Crystal	Space group	System	Theory	Volume per atom [Å3/atom]	experiment
rock-salt HfC	-	-	DFT (r2SCAN)	12	-
ilmenite-type MgSnO3	R-3	-	PET-OMAD-S (machine-learned potential)	11	-
NaAgO	I4/mmm	started as I-4m2	DFT (PBEsol)	17	volume = 17.43 Å³/atom (diffraction)
Al1 C3 Hf5 Si1	R3m	-	SevenNet-0 (machine-learned potential)	16	-
Ag1 Au1 Sb2	Cmmm	at 4.5 GPa	DFT (LDA)	20	-
Be3 Mg1 O4	I4̄2m	-	DFT (PBE)	8	-
WMoS4	R3m	+2.4% biaxial strain in the (0001) plane	GFN1-xTB (tight binding)	18	-
CoPt3Ni2Cu6	Pmm2	+1.2% biaxial strain in the (100) plane	PET-OMat-S (machine-learned potential)	13	-
Ge2 Hf1 O6 Sn1	P4/mmm	-	MACE-MPA-0 (machine-learned potential)	14	-
Nb1 S1 Se1	P6̄m2	P6̄m2 ordered phase, 5% dissimilar pairs	PBE+D3(BJ)	19	-
DyVPt2	Pnma	-	DFT (PBE)	19	-
alpha′-Ga₂S₃	Cc	-	DFT (PBE)	23	volume = 21.34 Å³/atom (294 K, diffraction)
ordered PtSe₁.₅Te₀.₅	P3m1	-	PBE+D3(BJ)	21	-
Si4 Ta1 Ti1	Amm2	-	PET-OMat-S (machine-learned potential)	15	-
1T-HfSe2	P-3m1	-	rev-vdW-DF2	25	-
O6 Ru1 Sr2 Ti1	I4/m	under uniaxial strain of +1.5% in the [001] direction	DFT (r2SCAN)	12	-